DFT results

- ZnBaAsF [P4/nmm, No. 129]: DFT (PBE) bulk modulus 49 GPa; vs lab value: bulk modulus 56 GPa (powder, synchrotron XRD in a diamond anvil cell to 17.5 GPa)